Formula & Symmetry & Case & Theory & Remark & Result & expt. \\
\hline
Sr-Ag-Al compound Sr₂Ag₅Al₃ & C222 & Cd incorporated on the Ag sublattice (site 4 of 4), 1-in-15 replacement & DFT-LDA & doubtful: it includes the strain energy of another functional's geometry & energy of substitution 0.0 eV & - \\
calcium gallium oxide CaGa₄O₇ & C2/c & Sn incorporated on the Ga sublattice (site 1 of 2), 1-in-8 replacement & r2SCAN meta-GGA & - & energy of substitution 2.8 eV & - \\
silver oxide Ag₃O₄ & P2₁/c & - & r2SCAN meta-GGA & - & average volume per atom 13 Å³/atom & volume = 12.84 Å³/atom (diffraction) \\
europium rhodium germanide EuRh₂Ge₂ & I4/mmm & (100) facet, 6.2 Å thick film & HSE06 hybrid DFT & - & vacuum work function 4.0 eV & - \\
Au₂Cs₄AsSb & Amm2 & neutral As on the Sb site, 32-atom host supercell, chemical potentials taken from the elemental phases & HSE06 hybrid DFT & - & defect formation energy 0.2 eV & - \\
Ta-Co-Ni compound TaCoNi₂ & I-4m2 & - & DFT (PBEsol) & - & average volume per atom 12 Å³/atom & - \\
SnZrS₃Se & Pmn2₁ & - & rVV10 & - & incompressibility 36 GPa & - \\
Al₄GaAs₂Sb₃ & Cm & (010) facet, 4.2 Å thick film & r²SCAN+rVV10 & - & ionisation energy 5.5 eV & - \\
Ge₂SnF₈ & - & neutral Sn on the Ge site in a sheet, 33-atom host supercell, chemical potentials taken from the elemental phases & vdW-DF2 & doubtful: it includes the strain energy of another functional's geometry & defect formation energy -0.6 eV & - \\
V-Rh compound VRh & P4/mmm & (110) facet, 3.8 Å thick film & r2SCAN meta-GGA & - & avg. NN distance rNN 2.493 angstrom; film thickness t from the outermost nuclear positions 1.876 angstrom; shortest interatomic contact 2.479 angstrom & - \\
cesium lanthanum cadmium telluride CsLaCdTe₃ & Cmcm & neutral vacant Te site (5-fold site), 36-atom host supercell, chemical potentials taken from the elemental phases & WC & doubtful: it includes the strain energy of another functional's geometry & defect formation energy 2.4 eV & - \\
zirconium titanium vanadium nitride Zr₂TiVN₄ & R3m & Fe incorporated on the vanadium sublattice, 1-in-4 replacement & r2SCAN meta-GGA & doubtful: the cells may be in different spin or electronic states, so their differences needn't come from the stated change & energy of substitution 1.1 eV & - \\
TiOBr & Pmmn & Se incorporated on the Br sublattice, 1-in-8 replacement & MACE-MPA-0 (machine-learned potential) & doubtful: it includes the strain energy of another functional's geometry & energy of substitution 0.6 eV & - \\
tantalum niobium vanadium oxide Ta₂NbVO₁₀ & Amm2 & neutral vacant O site (site 2 of 6), 28 atoms/cell & OFR2 & - & total magnetization of the cell 2 Bohr magnetons; maximum site-projected spin moment 0.912 Bohr magnetons & - \\
thortveitite-type Sc₂Si₂O₇ & - & - & HSE06 hybrid DFT & - & calculated largest energy gap near the Fermi level 6.373 eV; calculated electronic gap between occupied and empty levels 6.373 eV & - \\
MgPd2Ag6 & C2/m & (001) surface, 12.0 Å film & MACE-MPA-0 (machine-learned potential) & - & surface energy 0.9 J m⁻² & - \\